Computed values

formula  theory  mean atomic volume [Å³/atom]  experiment
γ-copper(I) iodide  DFT-PBE  28.5  volume = 27.74 Å³/atom (diffraction)